Calculated properties

formula & symmetry & case & functional & result & observed \\
\hline
orthorhombic C$_{6}$H$_{2}$Br$_{2}$N$_{2}$O & P2$_{1}$2$_{1}$2$_{1}$ & at 2 GPa & r2SCAN+D3(BJ)-ATM & V/N 12.5 Å3/atom & C6H2Br2N2O (P212121) at ambient pressure: volume 13.87 Å³/atom (200 K, diffraction) \\
trigonal Ta$_{4}$Cr$_{2}$C$_{3}$ & P3m1 & - & PBEsol+DMFT & maximum long-time d-shell magnetic moment in the paramagnetic phase 0.246 Bohr magnetons; instantaneous d-shell moment (maximum over sites) 1.960 Bohr magnetons; quasiparticle mass enhancement factor m*/m$_{b}$ 1.214 & - \\